Calculated properties

Within SevenNet-0 (machine-learned potential), Sb7 V3 (Im$\bar{3}$m, #229) is found to have a Hill-averaged shear modulus G$_H$ of 19.66 GPa, a VRH-averaged elastic modulus E of 53.97 GPa, a C$_{11}$ of 96.06 GPa, a C$_{12}$ of 57.91 GPa, a C$_{44}$ of 20.06 GPa and a Poisson's ratio (Voigt–Reuss–Hill average) of 0.373.
Within PBE, rock-salt NdSe (Fm-3m) is found to have an atomic volume of 27 Å^3/atom. Experimentally, NdSe (Fm-3m) has a volume of 24.25 Å³/atom (diffraction).
ordered Ta$_{0.5}$Nb$_{0.5}$P (Imm2, #44) (+1.5% biaxial strain in the (001) plane, other dimensions held) was studied in r²SCAN, where its nearest-neighbor distance averaged over all atoms equals 2.553 Å, its minimum first-shell coordination distance d$_{min}$ of Nb equals 2.557 Å and its distance from Nb to its farthest first-shell neighbor equals 2.571 Å.
Within PBE0, YSc2InN4 (C2/m) is found to have a calculated E$_g$^dir of 3.010 eV.
Within rev-vdW-DF2, Cd1 Ge2 I6 (P$\bar{3}$m1, #164) is found to have a hole effective mass (harmonic mean over directions) of 1.147 m_0.
delta-TiH$_2$ (Fm$\bar{3}$m, #225) was studied in PET-MAD-S 1.6 (machine-learned potential) (remark: doubtful: the cell is unstable against strain in DFT), where its polycrystalline longitudinal sound velocity equals 6.256 km s⁻¹, its speed of sound (shear waves, polycrystal) equals 2.551 km s⁻¹ and its elastic Debye temperature θ$_D$ equals 444.8 K.
As1 Cd1 F1 Zn1 (P$\bar{6}$m2, #187) (at 6 GPa) was studied in PBEsol, where its calculated electronic band gap equals 0.0 eV.
Within PBEsol, YGaN2 (R-3m) is found to have an electron effective mass of 0.40 m_0.